Crystal; Space group; System; measured; Method; Result
LiMgPdSn; F-43m; -; a = 6.42 Å (diffraction); DFT-PBEsol; "unit-cell edge length a 6.427 Å; crystal density 6.414 g/cm^3; average nearest-neighbor distance 2.783 Å"
kotulskite (PdTe); P6_3/mmc; -3.6% strain applied along the [0001] axis; "unstrained PdTe (NiAs type, P63/mmc): a = 4.152, c = 5.672 Å (298 K); unstrained PdTe (kotulskite, nickeline type, P63/mmc): density = 9.18 g/cm³"; DFT-PBEsol; "unit-cell edge length a 4.209 Å; lattice parameter c 5.411 Å; crystal density 9.363 g/cm^3; average nearest-neighbor distance 2.743 Å; shortest Te–neighbor distance in the first coordination shell 2.781 Å; distance from Te to its farthest first-shell neighbor 2.781 Å"
cubic BAs; F-43m; -; a = 4.777 Å (cubic, 298 K), density = 5.22 g/cm³; DFT-PBEsol; "unit-cell edge length a 4.778 Å; crystal density 5.221 g/cm^3; average nearest-neighbor distance 2.069 Å; shortest B–neighbor distance in the first coordination shell 2.069 Å; distance from B to its farthest first-shell neighbor 2.069 Å"
LuAuGe; P6_3mc; -; a = 4.377, c = 7.117 Å (single crystal, 295 K, single-crystal X-ray diffraction); DFT-PBEsol; "unit-cell edge length a 4.381 Å; lattice parameter c 7.023 Å; crystal density 12.65 g/cm^3; average nearest-neighbor distance 2.706 Å; shortest Au–neighbor distance in the first coordination shell 2.609 Å; distance from Au to its farthest first-shell neighbor 2.900 Å"
rhombohedral YOF; -; -; a = 3.826, c = 18.97 Å (rhombohedral, hexagonal axes), density = 5.23 g/cm³ (rhombohedral, powder, X-ray density, X-ray diffraction); DFT-r2SCAN; "unit-cell edge length a 3.797 Å; lattice parameter c 18.90 Å; crystal density 5.230 g/cm^3; average nearest-neighbor distance 2.314 Å"
MgCd2Te3; I-4m2; -; -; DFT-PBEsol; "unit-cell edge length a 4.593 Å; lattice parameter c 19.31 Å; crystal density 5.152 g/cm^3; average nearest-neighbor distance 2.799 Å"
Mg3Sb2; P-3m1; at 4 gigapascals; "Mg3Sb2 (P-3m1) at ambient pressure: a = 4.57, c = 7.22 Å; Mg3Sb2 (hexagonal, P-3m1) at ambient pressure: density = 3.99 g/cm³ (298 K)"; DFT-PBEsol; "unit-cell edge length a 4.449 Å; lattice parameter c 6.986 Å; crystal density 4.389 g/cm^3; average nearest-neighbor distance 2.814 Å; shortest Mg–neighbor distance in the first coordination shell 2.770 Å; distance from Mg to its farthest first-shell neighbor 3.158 Å"
LiBGeO4; I-4; +1.6% isotropic strain within the (001) plane; unstrained LiBGeO4 (I-4): a = 4.502, c = 6.901 Å (single crystal, single-crystal XRD); DFT-PBEsol; "unit-cell edge length a 4.585 Å; lattice parameter c 6.791 Å; crystal density 3.592 g/cm^3; average nearest-neighbor distance 1.597 Å; shortest B–neighbor distance in the first coordination shell 1.479 Å; distance from B to its farthest first-shell neighbor 1.479 Å"
Pd; -; -; a = 3.88 Å, density = 12 g/cm³ (at STP); DFT-PBEsol; "unit-cell edge length a 3.874 Å; crystal density 12.15 g/cm^3; average nearest-neighbor distance 2.740 Å; shortest Pd–neighbor distance in the first coordination shell 2.740 Å; distance from Pd to its farthest first-shell neighbor 2.740 Å"
NaAuTe; P6_3/mmc; -; a = 4.567, c = 8.483 Å (diffraction); DFT-PBEsol; "unit-cell edge length a 4.630 Å; lattice parameter c 8.412 Å; crystal density 7.392 g/cm^3; average nearest-neighbor distance 2.916 Å"
SrAlSiH; P3m1; -; a = 4.214, c = 4.952 Å (powder); DFT-PBEsol; "unit-cell edge length a 4.204 Å; lattice parameter c 4.788 Å; crystal density 3.256 g/cm^3; average nearest-neighbor distance 2.114 Å; shortest Al–neighbor distance in the first coordination shell 1.762 Å; distance from Al to its farthest first-shell neighbor 1.762 Å"
B20 PtAl; P213; at 6 GPa; "PtAl (FeSi type, P213) at ambient pressure: a = 4.866 Å; PtAl (P213) at ambient pressure: density = 12.8 g/cm³ (X-ray)"; DFT-PBEsol; "unit-cell edge length a 4.823 Å; crystal density 13.14 g/cm^3; average nearest-neighbor distance 2.574 Å; shortest Al–neighbor distance in the first coordination shell 2.574 Å; distance from Al to its farthest first-shell neighbor 2.587 Å; volumetric strain -2.743 %"
InN; -; -0.5% strain applied along the [0001] axis; "InN (hexagonal, P63mc): a = 3.548 Å (unstrained); unstrained InN (P63mc): density = 6.88 g/cm³"; DFT-PBEsol; "unit-cell edge length a 3.546 Å; lattice parameter c 5.692 Å; crystal density 6.904 g/cm^3; average nearest-neighbor distance 2.158 Å; shortest In–neighbor distance in the first coordination shell 2.158 Å; distance from In to its farthest first-shell neighbor 2.164 Å"
delta-Al3Ni2; -; at 2 gigapascals; "Al3Ni2 (P-3m1) at ambient pressure: density = 4.9 g/cm³; Al3Ni2 (D5_13, P-3m1) at ambient pressure: a = 4.036, c = 4.897 Å"; DFT-PBEsol; "unit-cell edge length a 3.979 Å; lattice parameter c 4.851 Å; crystal density 4.951 g/cm^3; average nearest-neighbor distance 2.409 Å; shortest Ni–neighbor distance in the first coordination shell 2.404 Å; distance from Ni to its farthest first-shell neighbor 2.698 Å"
delafossite AgInO2; -; at 20 gigapascals; AgInO2 (R-3m) at ambient pressure: a = 3.277, c = 18.878 Å (diffraction); DFT-PBEsol; "unit-cell edge length a 3.098 Å; lattice parameter c 18.59 Å; crystal density 8.209 g/cm^3; average nearest-neighbor distance 2.019 Å; shortest Ag–neighbor distance in the first coordination shell 1.990 Å; distance from Ag to its farthest first-shell neighbor 1.990 Å"
wurtzite ZnS; P6_3mc; -2% strain applied along the [0001] axis; "unstrained ZnS (wurtzite 2H, P63mc): density = 4.09 g/cm³ (X-ray density); unstrained ZnS (wurtzite, P63mc): a = 3.82, c = 6.26 Å (300 K)"; DFT-PBEsol; "unit-cell edge length a 3.803 Å; lattice parameter c 6.087 Å; crystal density 4.244 g/cm^3; average nearest-neighbor distance 2.308 Å; shortest S–neighbor distance in the first coordination shell 2.308 Å; distance from S to its farthest first-shell neighbor 2.316 Å"
MgMoN2; P63/mmc; -2% biaxial strain in the (0001) plane; unstrained MgMoN2 (P63/mmc): a = 2.924 Å (powder XRD); DFT-PBEsol; "unit-cell edge length a 2.841 Å; lattice parameter c 10.58 Å; crystal density 6.657 g/cm^3; average nearest-neighbor distance 2.098 Å; shortest Mo–neighbor distance in the first coordination shell 2.089 Å; distance from Mo to its farthest first-shell neighbor 2.089 Å"
A7 Sb; -; -; a = 4.307, c = 11.273 Å (A7, 299 K), density = 6.691 g/cm³ (at STP); DFT-PBEsol; "unit-cell edge length a 4.322 Å; lattice parameter c 11.07 Å; crystal density 6.771 g/cm^3; average nearest-neighbor distance 2.924 Å; shortest Sb–neighbor distance in the first coordination shell 2.924 Å; distance from Sb to its farthest first-shell neighbor 2.924 Å"
tetragonal PtS; -; +1.5% strain applied along the [001] axis; "unstrained PtS (P42/mmc): density = 10.25 g/cm³; unstrained PtS (tetragonal, B17, P42/mmc): a = 3.469, c = 6.109 Å"; DFT-r2SCAN; "unit-cell edge length a 3.472 Å; lattice parameter c 6.203 Å; crystal density 10.09 g/cm^3; average nearest-neighbor distance 2.328 Å; shortest S–neighbor distance in the first coordination shell 2.328 Å; distance from S to its farthest first-shell neighbor 2.328 Å"
hcp Hf; P63/mmc; -; a = 3.2, c = 5.06 Å (hexagonal), density = 13.31 g/cm³ (hcp); DFT-PBEsol; "unit-cell edge length a 3.160 Å; lattice parameter c 4.997 Å; crystal density 13.72 g/cm^3; average nearest-neighbor distance 3.094 Å; shortest Hf–neighbor distance in the first coordination shell 3.094 Å; distance from Hf to its farthest first-shell neighbor 3.160 Å"
2H-SiC; P63mc; at 10 GPa; "SiC (2H (wurtzite), P63mc) at ambient pressure: a = 3.08, c = 5.05 Å; SiC (α (2H), P63mc) at ambient pressure: density = 3.18 g/cm³ (single crystal, whiskers)"; DFT-PBEsol; "unit-cell edge length a 3.034 Å; lattice parameter c 4.977 Å; crystal density 3.357 g/cm^3; average nearest-neighbor distance 1.857 Å; shortest Si–neighbor distance in the first coordination shell 1.857 Å; distance from Si to its farthest first-shell neighbor 1.870 Å"
NiAs-type LaI; -; -; a = 3.929, c = 9.712 Å (diffraction); DFT-PBEsol; "unit-cell edge length a 3.908 Å; lattice parameter c 9.456 Å; crystal density 7.057 g/cm^3; average nearest-neighbor distance 3.268 Å"
TiSiC2; P-4m2; +1% isotropic strain within the (110) plane; -; DFT-PBEsol; "unit-cell edge length a 3.170 Å; lattice parameter c 4.652 Å; crystal density 3.554 g/cm^3; average nearest-neighbor distance 1.939 Å; shortest Si–neighbor distance in the first coordination shell 1.912 Å; distance from Si to its farthest first-shell neighbor 1.912 Å"
D022 TiAl3; -; +1.6% strain applied along the [001] axis; "unstrained TiAl3 (tetragonal, I4/mmm): a = 3.849 Å; unstrained TiAl3 (I4/mmm): density = 3.3 g/cm³"; DFT-PBEsol; "unit-cell edge length a 3.806 Å; lattice parameter c 8.693 Å; crystal density 3.397 g/cm^3; average nearest-neighbor distance 2.691 Å; shortest Ti–neighbor distance in the first coordination shell 2.691 Å; distance from Ti to its farthest first-shell neighbor 2.889 Å"